Simulation summary

sodalite-type WAl6Ca4O16 in I-43m, cubic was studied in vdW-DF2, where its average volume per atom equals 15.9 A^3/atom. As measured, it has a volume of 14.85 Å³/atom (diffraction).
MgBaF4 in Cmc21, orthorhombic was studied in r²SCAN, where its lattice constant a equals 4.126 Å, its unit cell dimension b equals 14.478 Å and its lattice parameter c equals 5.817 Å. Experiment gives MgBaF4 (Cmc21) a = 4.119, b = 14.476, c = 5.813 Å (100 K, diffraction, on the paper's own axes).
Within optB88-vdW, TiBi12O20 in I23, cubic is found to have an isotropic shear modulus of 32.1 GPa, an aggregate Young's modulus of 81.6 GPa, an isotropic Poisson's ratio of 0.271, a second-order elastic constant C11 of 122 GPa, a second-order elastic constant C12 of 28.0 GPa and a second-order elastic constant C13 of 28.0 GPa. Measurements on it find a C11 of 125 GPa (295 K) and a C12 of 26 GPa (295 K, piezoelectric resonance).
orthorhombic InLiS2 (structure relaxed at the r²SCAN level) was studied in PBEsol with ACBN0's U's, where its calculated bandgap equals 3.61 eV. Experiment gives InLiS2 (Pna21) a band gap of 3.57 eV (orthorhombic).
Within HSE06+D3, spinel Co3O4 (remark: D3 may have made this false; in its own antiferromagnetic order) is found to have a total magnetic moment per atom of 0.00 μ_B/atom.
TiLi2GeO5 in P4/nmm, tetragonal was studied in r²SCAN+D3, where its high-frequency relative permittivity equals 3.52.
Within rev-vdW-DF2, vulcanite CuTe is found to have a longitudinal sound speed of 2.79 km s⁻¹, a vT of 1.56 km s⁻¹ and a Debye characteristic temperature of 179 K.
Au2Nb in P6/mmm, hexagonal was studied in revPBE, where its lattice constant a equals 4.712 Å and its lattice parameter c equals 2.776 Å. Experimentally, Au2Nb (P6/mmm) has a = 4.61, c = 2.72 Å (diffraction).
Within GGA-PBE, perovskite CoKF3 is found to have a highest zone-centre mode frequency (LO/TO splitting included) of 460 cm-1.
Within r²SCAN+D4, K2CrO4 in Pnma (remark: without LO-TO splitting) is found to have a top zone-centre optical mode of 980 cm-1.
Within PBE0, titanite-type CaSi2O5 in C2/c, monoclinic is found to have a second-order elastic constant C33 of 378 GPa, a second-order elastic constant C44 of 36.1 GPa and a second-order elastic constant C66 of 98.6 GPa.
TiFe2O4 in Imma, orthorhombic was studied in vdW-DF3-opt2, where its bulk modulus B0 equals 171 GPa. As measured, TiFe2O4 (spinel (low-pressure phase), Fd-3m) has a bulk modulus of 144 GPa (powder, 300 K, equation-of-state fit to XRD volumes).
Within r²SCAN+D3, spinel Cr2HgS4 (remark: D3 may have made this false; the highest of several; with HSE06's ε∞) is found to have a LO phonon frequency at Γ of 384 cm-1.
AlI3 in P21/c was studied in PBE+D3, where its average volume per atom equals 40.4 A^3/atom. In experiments on AlI3 (P21/c), the volume is 41.17 Å³/atom (diffraction).
Within GGA-PBEsol, rock-salt HfN in Fm-3m, cubic is found to have a formation energy from the elements of -1.90 eV atom⁻¹. In experiments on HfN (Fm-3m), the formation enthalpy is -88.2 kcal/mol (B1, 298 K).
ZrGeTe4 in Cmc21, orthorhombic (r2SCAN+rVV10 optimized structure) was studied in HSE, where its calculated bandgap equals 0.74 eV. In experiments on it, the optical gap is 0.5 eV (roughly, an indirect gap, at room temperature, from a Tauc plot, on bulk flakes).
Within GGA-PBEsol, FeTe2O5Br in P21/c, monoclinic is found to have a longitudinal sound speed of 3.24 km s⁻¹, a vT of 1.80 km s⁻¹ and a Debye characteristic temperature of 226 K.
Within PBE0, CrPdO2 delafossite is found to have a formation energy from the elements of -1.66 eV atom⁻¹.
Fe2CoO4 in Imma, orthorhombic was studied in GGA-PBEsol, where its Co spin magnetic moment ms equals 2.30 μ_B and its Fe spin magnetic moment ms equals 3.37 μ_B.
chalcopyrite GaAgTe2 was studied in r²SCANh, where its formation energy from the elements equals -0.39 eV atom⁻¹. Measurements on it find a formation enthalpy of -140.2 kJ/mol.
MgCu2-type V2Zr was studied in r²SCAN+rVV10, where its average volume per atom equals 16.8 A^3/atom. Experiment gives it a volume of 17.01 Å³/atom (diffraction).
Within r²SCANh, SbSeI in Pnma, orthorhombic is found to have a lattice constant a of 9.069 Å, a unit cell dimension b of 4.167 Å and a lattice parameter c of 10.736 Å. In the lab, it shows a = 8.708, b = 4.131, c = 10.422 Å (on the paper's own axes).
CsCl-type TlI was studied in revPBE (remark: negative for an imaginary frequency, so the structure is unstable in this method; without LO-TO splitting), where its top zone-centre optical mode equals -21 cm-1. Measurements on TlI (Pm-3m) find a zone-centre TO phonon of 52 cm⁻¹ (CsCl type).
γ-PbCsI3 in Pnma, orthorhombic was studied in HSE06, corrected for spin-orbit coupling, where its calculated minimum direct band gap equals 1.16 eV.